How well do first-principles methods describe γ-Er2Si2O7?

Young's modulus: calculated: r2SCAN+rVV10 184 GPa; r²SCAN 185 GPa | experiment: 144 GPa (polycrystal, nanoindentation)
Density: calculated: HSE 6.01 g/cm³; r²SCAN 6.03 g/cm³; r2SCAN+rVV10 6.08 g/cm³ | experiment: 5.82 g/cm³ (type D (monoclinic), powder, 293 K, pycnometer); 5.98 g/cm³ (X-ray density)
Volume: calculated: r²SCAN 12.58 Å³/atom; r2SCAN+rVV10 12.48 Å³/atom; HSE 12.62 Å³/atom | experiment: 12.69 Å³/atom (diffraction)